{"formula": "FeC4O4", "sg": "Ibam, #72", "xc": "optB88-vdW", "calculated lowest direct bandgap [eV]": 2.159}
{"formula": "HfTa2VO8", "sg": "C222, #21", "case": "P = 6 GPa", "xc": "DFT-PBEsol", "calculated E_gap [eV]": 0.00}
{"formula": "RaSnH6", "sg": "R-3, #148", "xc": "DFT-r2SCAN", "atomic volume [A^3/atom]": 13.6}
{"formula": "NaKIn2O2", "sg": "Cm, #8", "xc": "MACE-MPA-0 (machine-learned potential)", "E_f [eV per atom]": -1.14}
{"formula": "CrS2", "sg": "C2/m", "case": "on the lattice of TiS2", "xc": "PBEsol+DMFT", "calculated E_gap [eV]": 0.00}
{"formula": "chalcopyrite zinc germanium diarsenide", "xc": "DFT-r2SCAN", "atomic volume [A^3/atom]": 22.5, "experiment": "volume = 22.40 Å³/atom (diffraction)"}
{"formula": "h-ditungsten trinitride", "case": "uniaxial strain ∥ [0001]: +3.6%", "xc": "HISS+SOC", "density of states within about 0.2 eV of the Fermi energy [states/eV per atom]": 0.272}
{"formula": "NbMoW5", "sg": "Cm, #8", "case": "+3% biaxial strain parallel to (001), zero out-of-plane strain", "xc": "DFT-PBEsol", "remark": "doubtful: it relaxed to a cell whose proportions differ from the given one's by over 8%", "density of states within about 0.2 eV of the Fermi energy [states/eV per atom]": 0.429, "strain energy per atom [meV per atom]": 54.63, "average in-plane stress (tensile positive) [GPa]": 17.54}